Simulation summary

When Li2VSiO5 (P4/nmm) is measured, the bulk modulus is 99 GPa (single crystal, 295 K, high-pressure single-crystal XRD to 8.5 GPa). r2SCAN+U predicts that natisite-type lithium vanadyl silicate has a first-order pressure coefficient of the electronic gap of -3.9 meV/GPa, a calculated band gap volume deformation potential of 0.42 eV, a calculated direct band gap deformation potential ∂Eg,dir/∂ln V of 0.10 eV, a logarithmic volume derivative of the magnetic moment of 0.19 and a K of 108 GPa.

r2SCAN+rVV10 gives Sb3O2F5 (P2/c, #13) a first-order pressure coefficient of the electronic gap of -58.3 meV/GPa, a calculated band gap volume deformation potential of 1.36 eV, a calculated direct band gap deformation potential ∂Eg,dir/∂ln V of 1.36 eV and a K of 23.4 GPa.

r2SCAN meta-GGA predicts that Ag3F8 (P21/c, #14) has a first-order pressure coefficient of the electronic gap of -2.6 meV/GPa, a calculated band gap volume deformation potential of 0.07 eV, a calculated direct band gap deformation potential ∂Eg,dir/∂ln V of 0.09 eV, a logarithmic volume derivative of the magnetic moment of 0.06 and a K of 26.5 GPa.

r2SCAN meta-GGA predicts that Ga4NbO8 (C2/m, #12) has a first-order pressure coefficient of the electronic gap of -6.2 meV/GPa, a calculated band gap volume deformation potential of 0.97 eV, a calculated direct band gap deformation potential ∂Eg,dir/∂ln V of -0.63 eV and a K of 156 GPa.

r2SCAN meta-GGA predicts that Y2O2S (P63/mmc) has a first-order pressure coefficient of the electronic gap of 17.8 meV/GPa, a calculated band gap volume deformation potential of -2.27 eV, a calculated direct band gap deformation potential ∂Eg,dir/∂ln V of -2.51 eV and a K of 127 GPa.

r2SCAN+U predicts that Sr3BiMn2Ti2O12 (C2/m, #12) has a first-order pressure coefficient of the electronic gap of 1.6 meV/GPa, a calculated band gap volume deformation potential of -0.30 eV, a calculated direct band gap deformation potential ∂Eg,dir/∂ln V of -0.52 eV, a logarithmic volume derivative of the magnetic moment of 0.41 and a K of 182 GPa.

r2SCAN meta-GGA predicts that ThCr2Si2-type RbCo2Se2 (I4/mmm, #139) has a first-order pressure coefficient of the electronic gap of -12.3 meV/GPa, a calculated band gap volume deformation potential of 0.49 eV, a calculated direct band gap deformation potential ∂Eg,dir/∂ln V of 0.34 eV, a logarithmic volume derivative of the magnetic moment of 0.25 and a K of 39.9 GPa.

r2SCAN+U gives Na2V(SO4)F3 (P-1, #2) a first-order pressure coefficient of the electronic gap of -22.2 meV/GPa, a calculated band gap volume deformation potential of 1.15 eV, a calculated direct band gap deformation potential ∂Eg,dir/∂ln V of 0.16 eV, a logarithmic volume derivative of the magnetic moment of 0.06 and a K of 51.9 GPa.

r2SCAN+rVV10 predicts that TlAlS2 (C2/c, #15) has a first-order pressure coefficient of the electronic gap of -77.3 meV/GPa, a calculated band gap volume deformation potential of 3.10 eV, a calculated direct band gap deformation potential ∂Eg,dir/∂ln V of 2.89 eV and a K of 40.1 GPa.

r2SCAN+rVV10 predicts that CdZn4Te4S (Imm2) has a first-order pressure coefficient of the electronic gap of 71.6 meV/GPa, a calculated band gap volume deformation potential of -3.88 eV, a calculated direct band gap deformation potential ∂Eg,dir/∂ln V of -3.88 eV and a K of 54.2 GPa.

r2SCAN meta-GGA predicts that perovskite strontium tantalum oxynitride (I4/mcm, #140) has a first-order pressure coefficient of the electronic gap of 10.0 meV/GPa, a calculated band gap volume deformation potential of -1.92 eV, a calculated direct band gap deformation potential ∂Eg,dir/∂ln V of -1.92 eV and a K of 192 GPa.

r2SCAN meta-GGA predicts that KVO2(SO4)·3H2O (P21) has a first-order pressure coefficient of the electronic gap of -6.9 meV/GPa, a calculated band gap volume deformation potential of 0.21 eV, a calculated direct band gap deformation potential ∂Eg,dir/∂ln V of 0.35 eV and a K of 30.5 GPa.

r2SCAN+rVV10 predicts that Yb(OH)2Cl (P21/m, #11) has a first-order pressure coefficient of the electronic gap of 39.7 meV/GPa, a calculated band gap volume deformation potential of -2.33 eV, a calculated direct band gap deformation potential ∂Eg,dir/∂ln V of -2.41 eV, a logarithmic volume derivative of the magnetic moment of -0.01 and a K of 58.7 GPa.

r2SCAN meta-GGA gives BaSrCuO3 (Imm2, #44) a first-order pressure coefficient of the electronic gap of 0.6 meV/GPa, a calculated band gap volume deformation potential of -0.06 eV, a calculated direct band gap deformation potential ∂Eg,dir/∂ln V of -0.13 eV, a logarithmic volume derivative of the magnetic moment of 0.09 and a K of 97.3 GPa.

r2SCAN meta-GGA predicts that Tutton salt Rb2Mg(SeO4)2·6H2O has a first-order pressure coefficient of the electronic gap of 83.2 meV/GPa, a calculated band gap volume deformation potential of -2.09 eV, a calculated direct band gap deformation potential ∂Eg,dir/∂ln V of -2.22 eV and a K of 25.1 GPa.

r2SCAN+rVV10 gives KNaCdSnS4 (I-4) a first-order pressure coefficient of the electronic gap of 12.6 meV/GPa, a calculated band gap volume deformation potential of -0.32 eV, a calculated direct band gap deformation potential ∂Eg,dir/∂ln V of -0.32 eV and a K of 25.9 GPa.

r2SCAN meta-GGA predicts that BaSr2Fe2N4 (Immm, #71) has a first-order pressure coefficient of the electronic gap of -26.8 meV/GPa, a calculated band gap volume deformation potential of 1.94 eV, a calculated direct band gap deformation potential ∂Eg,dir/∂ln V of 1.99 eV, a logarithmic volume derivative of the magnetic moment of 0.51 and a K of 72.2 GPa.

r2SCAN+rVV10 predicts that InAlS2 (C2/c, #15) has a first-order pressure coefficient of the electronic gap of -174 meV/GPa, a calculated band gap volume deformation potential of 4.14 eV, a calculated direct band gap deformation potential ∂Eg,dir/∂ln V of 3.68 eV and a K of 23.8 GPa.